Simulation summary

We ran rVV10 on PtTe in R3̄m (+2.4% uniaxial deformation along [11̄00], cell otherwise fixed) (remark: without LO-TO splitting) and found that its top optical phonon is 157 cm-1. Experimentally, PtTe (R-3m) has a highest zone-centre phonon of 185.1 cm⁻¹ (film, Raman).
We ran PBEsol on ordered LaHf₀.₅Zr₀.₅Ge in Immm and found that its energy of formation is -0.65 eV/atom.